rhombohedral ordered Mg0.25Zn0.75Se0.75Te0.25 [#160]
functional: PET-MAD-S 1.6 (machine-learned potential)
lowest zone-center optical phonon frequency (negative if imaginary): 36.78 cm^-1

tetragonal Ca2Cu3ZnGa4 [#115], Al_Ga defect (site 3 of 3), 1/16 substitution
functional: SevenNet-l3i5 (machine-learned potential)
substitution energy E_sub: 0.26 eV

Zr8C5N3 [R-3m], P substituting for C (site 1 of 3), 10% P
functional: DFT-HSE06
electronic density of states near the Fermi level (within about 0.4 eV): 0.202 states/eV per atom

CdSnCl6 [R-3], (11-20) surface, 9.4 Å film
functional: DFT (LDA)
electron affinity: 6.62 eV

tetragonal V3Rh2 (101) surface [#139], slab thickness = 8.6 Å
functional: DFT-HSE06
remark: doubtful: it includes the strain energy of another functional's geometry
surface energy per unit area: 2.86 J/m^2

MAX-phase V2GaC, Y_V defect, 6.25% Y substitution
functional: DFT-HSE06
electronic density of states near the Fermi level (within about 0.4 eV): 0.392 states/eV per atom

GaAlP2 [R-3m], (11-20) surface, 9.6 Å film
functional: DFT-r2SCAN
surface energy per unit area: 1.02 J/m^2

A15 trichromium silicide, Mn_Cr defect, 1/24 substitution
functional: DFT-r2SCAN
electronic density of states near the Fermi level (within about 0.4 eV): 0.674 states/eV per atom

MgInCl3 [Pm-3m], Br substituting for Cl, 1 in 24
functional: r2SCAN+rVV10
remark: doubtful: the cell's symmetry or starting geometry may have kept it from a lower structure
substitution energy E_sub: 0.52 eV

tetragonal Pt4Ag5 [#139]
functional: DFT-HSE06
calculated E_gap: 0.00 eV

tetragonal RhAl8 (110) surface [#139], slab thickness = 11.9 Å
functional: DFT-PBEsol
surface energy per unit area: 1.16 J/m^2

2H-cuprous aluminate [#194], Br_O defect, 1/16 substitution
functional: r2SCAN+rVV10
total spin moment ms of the cell: 0.938 μ_B
max. atomic spin moment ms: 0.179 μ_B

GaAl3P2As2 [P-4m2], neutral Al vacancy (next to 2 As and 2 P), 32-atom cell
functional: DFT-PBEsol
calculated width of the largest electronic gap close to EF: 1.060 eV
calculated gap between the highest occupied and lowest unoccupied levels: 0.000 eV

trigonal ordered LaPd2In0.5Al0.5 (10-10) surface [#164], slab thickness = 3.9 Å
functional: PET-OMat-S (machine-learned potential)
surface energy per unit area: 1.22 J/m^2

monoclinic Co5Pt2 (001) surface [#12], slab thickness = 17.1 Å
functional: DFT-r2SCAN
magnetization M: 1.48 Bohr magnetons per atom

tetragonal Y2HfP3 (110) surface [#139], slab thickness = 13.6 Å
functional: DFT-r2SCAN
average nearest-neighbour interatomic distance: 2.665 Å
film thickness measured between the outermost atomic centers: 11.36 Å
shortest interatomic distance: 2.498 Å

Cs2GeCl5I [I4mm]
functional: DFT (LDA)
remark: doubtful: it includes the strain energy of another functional's geometry
formation enthalpy: -1.53 eV atom⁻¹

GaAl2BN4 [I-4], (100) surface, 4.2 Å film
functional: r2SCAN+D3(BJ)-ATM
electron affinity: 3.59 eV

monoclinic Co3Cu2 [#8]
functional: DFT-r2SCAN
lattice constant a: 9.311 Å
cell length b: 2.469 Å
unit-cell edge length c: 9.664 Å

CdI2 [P-3m1], sheet, 2 layers
functional: mBEEF
me*: 0.50 m0

cubic V6MnIn [#200], Ti_Mn defect, 1/4 substitution
functional: r2SCAN+rVV10
substitution energy E_sub: 0.25 eV

trigonal Cu2Al3 [#164], Ni_Al defect (11-fold site), 1/18 substitution
functional: DFT-PBEsol
electronic density of states near the Fermi level (within about 0.4 eV): 0.245 states/eV per atom

tetragonal Y2Ir4GaGe3 [#115], v_Ge[0] defect (4-fold site), supercell of 30 atoms
functional: DFT-PBEsol
electronic density of states near the Fermi level (within about 0.4 eV): 0.452 states/eV per atom

cubic ScPt4Au [#216]
functional: MACE-MPA-0 (machine-learned potential)
Hill shear modulus: 57.17 GPa
VRH-averaged elastic modulus E: 154.5 GPa
elastic stiffness coefficient c11: 227.3 GPa
elastic stiffness coefficient c12: 145.9 GPa
elastic stiffness coefficient c44: 71.82 GPa
maximum zone-centre vibrational frequency of the computational cell: 242.0 cm^-1

tetragonal FePt2Ni [#123], Ge_Ni defect, 1/8 substitution
functional: DFT-r2SCAN
electronic density of states near the Fermi level (within about 0.4 eV): 0.699 states/eV per atom
spin polarization near EF: -62.52 %
total spin moment ms of the cell: 39.59 μ_B
max. atomic spin moment ms: 3.451 μ_B

orthorhombic ordered BaSe0.5Te0.5 [#59]
functional: DFT-PBEsol
mean atomic volume: 38.4 Å³/atom

monoclinic bismuth tantalate (010) surface [#8], slab thickness = 5.9 Å
functional: HISS
electron affinity: 1.95 eV

tetragonal ZrGaSe [#129], Ga_i[0] defect, supercell of 24 atoms
functional: DFT-r2SCAN
electronic density of states near the Fermi level (within about 0.4 eV): 0.239 states/eV per atom

trigonal In3PAs2 (10-10) surface [#164], slab thickness = 10.2 Å
functional: DFT-HSE06
calculated E_gap: 0.00 eV
expt.: bulk In3PAs2 (alloy, F-43m): band gap 0.7 eV (0 K, transmission edge and photoluminescence)

monoclinic Ba2GeAs2 [#14]
functional: PBEsol+D3(BJ)
mean atomic volume: 29.2 Å³/atom

tetragonal strontium peroxide [#139]
functional: DD-r2SCANH
calculated E_gap: 6.37 eV

CoSn4 [P4/nbm], (100) surface, 9.3 Å film
functional: r2SCAN+rVV10
work function: 4.35 eV